Calculated properties

Compound	Symmetry	System	Functional	Remark	Result	experiment
tetragonal Ta1 Te4	P4/mcc, no. 124	-	DFT (r2SCAN)	-	mean atomic volume 30.3 Å³/atom	Ta1 Te4 (P4cc): volume = 28.89 Å³/atom (diffraction)
rhombohedral Al1 In1 O3	R32, no. 155	-	DFT (PBEsol)	doubtful: it includes the strain energy of another functional's geometry	enthalpy of formation -2.26 eV per atom	-
Zn2SSe	P-4m2	-	Stillinger-Weber (force field)	-	energy relative to the P3m1 phase -0.43 meV per atom	-
trigonal Co5 Cu1 Pt2	P3m1, no. 156	-	PET-OMat-S (machine-learned potential)	-	polycrystalline shear modulus in the Voigt-Reuss-Hill approximation 85.00 GPa; modulus of elasticity (Hill average) 221.5 GPa; stiffness matrix element C11 337.9 GPa; stiffness matrix element C12 140.5 GPa; stiffness matrix element C13 105.2 GPa; stiffness matrix element C33 315.4 GPa	-
tetragonal Fe1 N1	I4/mmm, no. 139	-	DFT (PBE)	-	magnetization M 0.00 μ_B/atom	-
tetragonal O6 Sn1 Sr2 Ta1	P4/mmm, no. 123	-	DFT (r2SCAN)	doubtful: it includes the strain energy of another functional's geometry	enthalpy of formation -2.79 eV per atom	-
I2 Mn1	-	2D slab	LDA+U	-	electron affinity χ 3.60 eV	-
SiSe2	-	sheet	WC	-	computed minimum direct band gap 1.042 eV	-
rock-salt SrTe	Fm-3m	-	PBE0	-	computed minimum direct band gap 3.912 eV	smallest direct gap = 3.6 eV (optical spectroscopy)
CdHgS2	R-3m	-	r2SCAN+rVV10+SOC	-	DOS within ~0.2 eV of E_F 0.182 states/eV per atom; average Fermi velocity 3.854 10⁵ m/s	-
LuAlSe3	C2/m	-	DFT (PBE)	-	average distance from the Se site to its first coordination shell 2.714 angstrom	-
CdMg3Te4	Cm	-	DFT (PBEsol)	-	bulk elastic modulus 38 GPa	-